| formula | space group | system | observed | method | result |
|---|---|---|---|---|---|
| BaRhSbF | P4/nmm | non-spin-polarized | - | DFT (r2SCAN) | volume 23.0 Å³/atom |
| cesium chlorate | R3m | - | - | hybrid DFT (HSE06) | theoretical minimum direct band gap 6.90 eV |
| Ta₂VIr₃ | P6₃/mmc | - | - | DFT (r2SCAN) | max. atomic moment 0.16 μB; μ_0M_s 0.00 T; absolute value of the spin polarization at EF 0.0 %; ferromagnetic stabilization energy relative to the lowest competing magnetic order -5 meV per magnetic atom |
| SrZnO2 | I-42d | - | SrZnO2 (Pnma): band gap = 3.95 eV (nanostructure, optical absorption edge) | hybrid DFT (HSE06) | theoretical band-gap energy 3.57 eV |